O7 Pb3 Zr2 (#139), pressure: 3 GPa
functional: HSE06 hybrid DFT
computed band gap: 3.04 eV

Au1 La1 Si3 Sr1 (#38)
functional: rSCAN
remark: doubtful
density of states within about 0.4 eV of the Fermi level: 0.367 states/eV per atom

Co1 Fe2 Ni1 (#123), +0.5% biaxial strain parallel to (001)
functional: MEAM (force field)
volume: 11.5 Å³/atom

rock-salt AlAs (#225)
functional: PBEsol+D3
volume: 17.8 Å³/atom
experiment: AlAs (F-43m): volume 22.67 Å³/atom (diffraction)

ZrMoCN (P3m1)
functional: SevenNet-l3i5 (machine-learned potential)
shear modulus (Hill average): 72.87 GPa
Young's modulus (Hill average): 201.6 GPa
elastic constant C11: 366.8 GPa
elastic constant C12: 196.4 GPa
elastic constant C13: 283.4 GPa
elastic constant C33: 389.2 GPa

Cd4HgSe5 (I-4m2), +3% biaxial strain in the (100) plane, other dimensions held
functional: CHGNet 0.3.0 (machine-learned potential)
energy relative to the unstrained cell: 14.26 meV/atom
mean in-plane stress, positive in tension: 2.377 GPa

In1 N2 Ti1 (#123), constrained to the HfTiN<sub>2</sub> lattice
functional: r2SCAN meta-GGA
density of states at the Fermi level: 0.383 states/eV per atom
mean Fermi velocity: 4.623 10⁵ m/s
shear modulus (Hill average): 137.4 GPa
Young's modulus (Hill average): 354.4 GPa
elastic constant C11: 461.7 GPa
elastic constant C12: 165.3 GPa

ordered TlCl<sub>0.5</sub>Br<sub>0.5</sub> (#123)
functional: PET-MAD-S 1.6 (machine-learned potential)
shear modulus (Hill average): 8.66 GPa
Young's modulus (Hill average): 23.02 GPa
elastic constant C11: 41.33 GPa
elastic constant C12: 13.12 GPa
elastic constant C13: 13.21 GPa
elastic constant C33: 41.18 GPa

rutile GeO2 (P42/mnm), started as rutile
functional: SCAN
formation energy: -1.87 eV/atom
experiment: formation enthalpy -580.2 kJ/mol (crII, 298.15 K)

Ni4Hg3Sn3 (P2/m), +1.5% biaxial strain in the (001) plane, other dimensions held
functional: PET-OMat-S (machine-learned potential)
energy relative to the unstrained cell: 5.233 meV/atom
mean in-plane stress, positive in tension: 2.900 GPa

O5 Ta1 V1 (#63), pressure: 6 GPa
functional: DFT (PBEsol)
volume: 14.6 Å³/atom
experiment: O5 Ta1 V1 (Pnma) at ambient pressure: volume 16.19 Å³/atom (diffraction)

wurtzite SiC, initialized in the wurtzite phase
functional: PET-MAD-S 1.6+D3(BJ) (machine-learned potential)
energy relative to the R3m structure: 10.55 meV/atom

LiYS2 (R-3m)
functional: HSE06@PBE
computed band gap: 3.03 eV

ordered Cd<sub>0.5</sub>Zn<sub>0.5</sub>Se (#156), +0.5% uniaxial strain parallel to [0001]
functional: PBE+D3(BJ)
hole mass (harmonic mean over directions): 0.203 m_e
energy relative to the unstrained cell: 0.173 meV/atom
uniaxial stress, positive in tension: 0.434 GPa

B1 Cr2 La1 O6 (#155), shear strain of +2.25% between the [1-100] and [0001] directions
functional: MACE-MPA-0 (machine-learned potential)
energy relative to the unstrained cell: 0.575 meV/atom
shear stress: 0.744 GPa

cubic Mo<sub>4</sub>GaSe<sub>8</sub>, +0.5% biaxial strain parallel to (111)
functional: PET-OMat-S (machine-learned potential)
volume: 21.0 Å³/atom
experiment: unstrained Mo4GaSe8 (F-43m): volume 20.20 Å³/atom (65 K, diffraction)

cubic perovskite YAlO<sub>3</sub>
functional: DFT (PBEsol)
remark: without LO-TO splitting
highest zone-center phonon frequency: 797 cm-1

In2 N7 Sc5 (#139), -2.25% biaxial strain parallel to (001)
functional: DFT (PBEsol)
lattice constant a: 3.123 Å
lattice constant c: 32.40 Å
density: 5.807 g/cm³
mean distance to the nearest neighbour: 2.208 Å
shortest distance from In to its first shell of neighbours: 2.208 Å
longest distance from In to its first shell of neighbours: 2.390 Å

InAg7O4 (C2/m)
functional: DFT (PBE)
volume: 19.3 Å³/atom

ordered Sn<sub>0.25</sub>Si<sub>0.25</sub>Ge<sub>0.5</sub> (#115), +3.6% uniaxial strain parallel to [001]
functional: WC
energy relative to the unstrained cell: 6.928 meV/atom
uniaxial stress, positive in tension: 2.482 GPa

Ni4 Pt2 Si3 (#38), +0.5% uniaxial strain parallel to [010]
functional: DFT (PBE)
density of states within about 0.2 eV of the Fermi level: 0.246 states/eV per atom
energy relative to the unstrained cell: 0.135 meV/atom
uniaxial stress, positive in tension: 0.672 GPa

Hf2ZrS6 (R-3), -1% biaxial strain in the (0001) plane
functional: r2SCAN meta-GGA
computed smallest direct gap: 1.732 eV

ordered Ti<sub>5</sub>Ge<sub>2.5</sub>Si<sub>0.5</sub> (#38), +2% biaxial strain parallel to (100)
functional: PET-OMAD-S (machine-learned potential)
energy relative to the unstrained cell: 12.41 meV/atom
mean in-plane stress, positive in tension: 6.203 GPa

Al1 As3 In2 (#119)
functional: DFT (PBEsol)
volume: 26.3 Å³/atom